First-principles data

According to BEEF-vdW, the point defect Mo_V (site 1 of 2) in Zr₃V₃C in Fd3̄m (substituted fraction x = 1/12) has a density of states within about 0.4 eV of the Fermi energy of 1.194 states/eV per atom. According to revTPSS, the point defect V_Mg⁰ (next to 10 Mg and 2 Y) in Mg₅Y in R32 (24-atom supercell) has a density of states within about 0.4 eV of the Fermi energy of 0.642 states/eV per atom. At the MS0 level, the point defect V_P⁰ in AuGeP₂ in I4̄2d (32-atom supercell) shows a density of states within about 0.4 eV of the Fermi energy of 0.405 states/eV per atom. According to PBEsol, Mo₃Al₂C in P4₁32 has a density of states within about 0.4 eV of the Fermi energy of 0.665 states/eV per atom. At the r2SCAN level, the point defect Pb_As (site 1 of 3) in Y₂IrNi₃As₄ in P4̄m2 (substituted fraction x = 1/16) shows a density of states within about 0.4 eV of the Fermi energy of 0.496 states/eV per atom. At the r2SCAN level, Pb substituting for S (site 1 of 3) in Cu2C3S3 in P-1 (1 in 12) shows a density of states within about 0.4 eV of the Fermi energy of 0.164 states/eV per atom. According to vdW-DF-cx, the point defect Srᵢ⁰ in Sr₂CaAg₂Al₇ in C2/m (36-atom supercell) has a density of states within about 0.4 eV of the Fermi energy of 0.396 states/eV per atom. At the r2SCAN level, HfNiSi₂ in P4/nmm shows a density of states within about 0.4 eV of the Fermi energy of 0.574 states/eV per atom. At the PBEsol level, the point defect Zr_Pt⁰ (next to 6 Al and 3 Zr) in ZrPtAl in P6̄2c (36-atom supercell) (remark: doubtful: the average over energy may be far from the value at the Fermi level itself, and can even change the other way) shows a density of states within about 0.4 eV of the Fermi energy of 0.549 states/eV per atom. At the LDA level, α-Cu3V2O8 in P-1 shows a density of states within about 0.4 eV of the Fermi energy of 0.496 states/eV per atom and a highest spin magnetic moment among all atomic sites of 0.013 Bohr magnetons. According to LDA, Ti4IrRh in P4/mmm has a density of states within about 0.4 eV of the Fermi energy of 0.622 states/eV per atom. At the r2SCAN+D3(BJ) level, Ti₂MoC₂Si in P6₃mc shows a density of states within about 0.4 eV of the Fermi energy of 0.331 states/eV per atom. At the PBEsol level, the point defect V_Sc⁰ (site 2 of 2) in MgSc₂HfN₄ in P2/m (32-atom supercell) shows a density of states within about 0.4 eV of the Fermi energy of 0.363 states/eV per atom. At the r2SCAN+rVV10 level, Sn substituting for Ge in Heusler FeCo2Ge in Fm-3m (1 in 8) shows a density of states within about 0.4 eV of the Fermi energy of 0.257 states/eV per atom, a spin polarization near the Fermi level of 14.82 %, a net spin magnetization integrated over the cell of 47.99 Bohr magnetons and a highest spin magnetic moment among all atomic sites of 3.155 Bohr magnetons. According to PBEsol, the point defect Al_Ge (site 3 of 3) in ordered Sn₀.₂₅Ge₀.₇₅ in R3̄m (dopant: Al, 16.7%) has a density of states within about 0.4 eV of the Fermi energy of 0.209 states/eV per atom. At the PBEsol level, the point defect v_O⁰ in Ra₂VNbO₆ in Fm3̄m (30-atom supercell) (remark: not the ground state) shows a density of states within about 0.4 eV of the Fermi energy of 0.313 states/eV per atom, a spin polarization near the Fermi level of 59.63 %, a net spin magnetization integrated over the cell of 7.756 Bohr magnetons and a highest spin magnetic moment among all atomic sites of 1.752 Bohr magnetons. At the HSE06 level, the point defect V_Al⁰ (next to 6 Al and 6 Nb) in TiNbAlN in P6̄m2 (32-atom supercell) shows a density of states within about 0.4 eV of the Fermi energy of 0.369 states/eV per atom. According to MS-B86bl, L12 Fe₃Ge has a density of states within about 0.4 eV of the Fermi energy of 0.639 states/eV per atom, a spin polarization near the Fermi level of -23.85 % and a highest spin magnetic moment among all atomic sites of 2.240 Bohr magnetons. When it is measured, the ordered moment is 2.2 μB (for Fe, by magnetisation measurements). According to HSE06, the point defect V_Y⁰ (14-fold site) in Mg₃Y₄Ir in P4/mmm (32-atom supercell) has a density of states within about 0.4 eV of the Fermi energy of 0.630 states/eV per atom. According to r2SCAN, IrRh₃Al₁₂ in Imm2 has a density of states within about 0.4 eV of the Fermi energy of 0.188 states/eV per atom and a mixing energy relative to IrAl₃ and RhAl₃ in the P63/mmc structure of 2.045 meV per atom. According to N12-SX, a neutral La vacancy in MgLa2Pd3As4 in P-4m2 (40-atom cell) has a density of states within about 0.4 eV of the Fermi energy of 0.279 states/eV per atom. According to HSE06, the point defect Cᵢ⁰ in Nb₅Ga₂Sb in I4/mcm (32-atom supercell) has a density of states within about 0.4 eV of the Fermi energy of 0.285 states/eV per atom. According to PBEsol, the point defect V_Ni⁰ (7-fold site) in Ca₃Pt₂Ni₇ in R3̄m (36-atom supercell) has a density of states within about 0.4 eV of the Fermi energy of 1.062 states/eV per atom, a spin polarization near the Fermi level of -19.10 %, a net spin magnetization integrated over the cell of 5.761 Bohr magnetons and a highest spin magnetic moment among all atomic sites of 0.345 Bohr magnetons. According to r2SCAN, a neutral Co vacancy in LaCoC in P42/mmc (24-atom cell) has a density of states within about 0.4 eV of the Fermi energy of 0.582 states/eV per atom.